| Formula | Symmetry | Case | Functional | Result | expt. |
|---|---|---|---|---|---|
| ZrTe2 | Pnma | - | DFT-HSE06 | computed minimum vertical gap between the valence and conduction bands 0.82 eV; computed E_gap with SO coupling 0.52 eV | - |
| Ni3Sc | #63 | (130) face | DFT-r2SCAN | surface energy γ 2.1 J/m2 | - |
| Mn3O8P2 | #14 | - | DFT-HSE06 | net magnetization 0.0 μB/atom | - |
| Ca12Ge18Y18Zn | #166 | - | DFT-r2SCAN | formation energy from the elements -0.8 eV atom⁻¹ | - |
| Pd5Rh | #164 | - | DFT-r2SCAN | net magnetization 0.5 μB/atom | - |
| BeS23Zn23 | #1 | point defect Va_Zn^×, Zn-rich limit | DFT (LDA) | E_form 0.4 eV | - |
| CoMnSi2 | #4 | - | DFT-r2SCAN | D_calc 6.35 g/cm³; formation energy ΔE_cp relative to the most competing phases 51 meV atom⁻¹; cohesion energy 4.69 eV atom⁻¹; DOS at the Fermi level 0.30 per eV per atom | - |
| MnFeAl12 | Amm2 | - | DFT-r2SCAN | K_0 104 GPa | - |
| CoGaSn | #216 | - | DFT-r2SCAN | formation energy from the elements 0.0 eV atom⁻¹ | - |
| Mg15Se11Te4 | #4 | (401) face | DFT-r2SCAN | surface energy γ 0.5 J/m2 | - |
| GaInO4Zn | #10 | - | r2SCAN+rVV10 | volume 12 Å3/atom | - |
| scheelite-type AsLuO4 | - | - | DFT-r2SCAN | volume 11 Å3/atom | AsLuO4 (I41/amd): volume = 12.53 Å³/atom (diffraction) |
| CoGeMnNi | #129 | (112) face, slab: large | RPBE | carbon adsorption energy calculated with the RPBE functional 1.57 eV; oxygen adsorption energy calculated with the RPBE functional -0.37 eV; RPBE adsorption energy difference E_ads(C) − E_ads(O) 1.94 eV | - |
| 2H-NbTe2 | P63/mmc | (0001) surface | r2SCAN+rVV10 | surface energy γ 0.2 J/m2 | - |
| La2OTe2 | #59 | - | DFT-r2SCAN | formation energy from the elements -2.6 eV atom⁻¹ | - |
| Ca7Cu16O32Zn | #81 | - | r2SCAN+U | K_0 134 GPa | - |